{"formula": "tetragonal Nb5Ge3", "sg": "No. 99", "xc": "r2SCAN meta-GGA", "bulk elastic modulus [GPa]": 169}
{"formula": "trigonal La9In3C2", "sg": "No. 164", "xc": "r²SCAN+rVV10", "bulk elastic modulus [GPa]": 46}
{"formula": "LaErPt4", "sg": "F-43m", "xc": "DFT (PBEsol)", "bulk elastic modulus [GPa]": 176}
{"formula": "La4IrIn12", "sg": "Im-3m", "xc": "r2SCAN meta-GGA", "bulk elastic modulus [GPa]": 64}
{"formula": "monoclinic Cs3ZnVSe5", "sg": "No. 12", "xc": "r²SCAN+rVV10", "bulk elastic modulus [GPa]": 16}
{"formula": "tetragonal LaMn2Ge2", "sg": "No. 139", "xc": "r2SCAN meta-GGA", "bulk elastic modulus [GPa]": 79}
{"formula": "monoclinic Ba2Bi2O5", "sg": "No. 11", "xc": "r²SCAN+U", "bulk elastic modulus [GPa]": 40}
{"formula": "tetragonal Zr2SiAs3", "sg": "No. 115", "xc": "r2SCAN meta-GGA", "bulk elastic modulus [GPa]": 120}
{"formula": "Lu7GeNb7WO32", "sg": "P2", "xc": "r2SCAN meta-GGA", "bulk elastic modulus [GPa]": 151}
{"formula": "tetragonal Ba2PdAl2Si3S12", "sg": "No. 140", "xc": "r2SCAN meta-GGA", "bulk elastic modulus [GPa]": 26}
{"formula": "monoclinic Ta2Te2O11", "sg": "No. 15", "xc": "r2SCAN meta-GGA", "bulk elastic modulus [GPa]": 122}
{"formula": "ScZrC", "sg": "R3", "xc": "r2SCAN meta-GGA", "bulk elastic modulus [GPa]": 116}
{"formula": "monoclinic Ga3AsSe3", "sg": "No. 7", "xc": "r²SCAN+rVV10", "bulk elastic modulus [GPa]": 48}
{"formula": "triclinic Cu3Cd2Zn2Al3Te8Se2", "sg": "No. 1", "xc": "r2SCAN meta-GGA", "bulk elastic modulus [GPa]": 53}
{"formula": "coesite (SiO2)", "xc": "r²SCAN+rVV10", "bulk elastic modulus [GPa]": 105, "experimental value": "bulk modulus = 96 GPa (coesite (monoclinic), single crystal, X-ray diffraction P-V data)"}
{"formula": "LaCu2AlSe4", "sg": "P3121", "xc": "r2SCAN meta-GGA", "bulk elastic modulus [GPa]": 62}
{"formula": "orthorhombic Ru7PtB16", "sg": "No. 44", "xc": "r2SCAN meta-GGA", "bulk elastic modulus [GPa]": 289}
{"formula": "tetragonal MnCoPtSn", "sg": "No. 129", "xc": "r2SCAN meta-GGA", "bulk elastic modulus [GPa]": 167}
{"formula": "IrPt", "sg": "P4/nmm", "xc": "r2SCAN meta-GGA", "bulk elastic modulus [GPa]": 315, "experimental value": "Ir0.5Pt0.5 (fcc solid solution, Fm-3m): bulk modulus = 321 GPa (300 K, synchrotron XRD in diamond anvil cell)"}
{"formula": "Ba4Ga6As12Te", "sg": "I-43m", "xc": "r²SCAN+rVV10", "bulk elastic modulus [GPa]": 47}
{"formula": "tetragonal TaW2Si", "sg": "No. 129", "xc": "r2SCAN meta-GGA", "bulk elastic modulus [GPa]": 255}
{"formula": "Rb2NaCa4CuI12", "sg": "C2/m", "xc": "r2SCAN meta-GGA", "bulk elastic modulus [GPa]": 13}
{"formula": "rhombohedral MgNiMn3O8", "sg": "No. 166", "xc": "r²SCAN+U", "bulk elastic modulus [GPa]": 118}
{"formula": "orthorhombic FeTi2TaO8", "sg": "No. 51", "xc": "r²SCAN+U", "bulk elastic modulus [GPa]": 176}
{"formula": "orthorhombic La2C2As", "sg": "No. 65", "xc": "r2SCAN meta-GGA", "bulk elastic modulus [GPa]": 79}
{"formula": "monoclinic Re5RuN2", "sg": "No. 10", "xc": "r2SCAN meta-GGA", "bulk elastic modulus [GPa]": 396}
{"formula": "La6Ac2O10NF", "sg": "Pm", "xc": "r2SCAN meta-GGA", "bulk elastic modulus [GPa]": 103}
{"formula": "tetragonal BaTa10C9", "sg": "No. 123", "xc": "r2SCAN meta-GGA", "bulk elastic modulus [GPa]": 149}
{"formula": "Gd4IrTe3", "sg": "I-43m", "xc": "r²SCAN+rVV10", "bulk elastic modulus [GPa]": 59}
{"formula": "tetragonal Y4BiSe4", "sg": "No. 87", "xc": "r2SCAN meta-GGA", "bulk elastic modulus [GPa]": 59}
{"formula": "tetragonal Ti3NbTc4", "sg": "No. 139", "xc": "r2SCAN meta-GGA", "bulk elastic modulus [GPa]": 224}
{"formula": "tetragonal Cu3Cd2In3Si4S16", "sg": "No. 81", "xc": "r2SCAN meta-GGA", "bulk elastic modulus [GPa]": 45}